DFT results

We ran r²SCAN on ordered Hf₀.₅Ti₀.₅O₂ (No. 18) and found that its formation energy from the elements is -3.52 eV atom⁻¹. Experiment gives HfTiO4 (orthorhombic alpha-PbO2 type, disordered, Pbcn) a formation enthalpy of -2034 kJ/mol (powder, 298 K, oxide-melt solution calorimetry with tabulated oxide enthalpies). When TbFeC2 (Amm2) is calculated with r²SCAN, the formation energy from the elements is -0.29 eV atom⁻¹. We ran r²SCAN on kesterite Cu₂BeSnSe₄ and found that its formation energy from the elements is -0.48 eV atom⁻¹. We ran r²SCAN on Sr₂InGaS₅ (No. 36) and found that its formation energy from the elements is -1.57 eV atom⁻¹.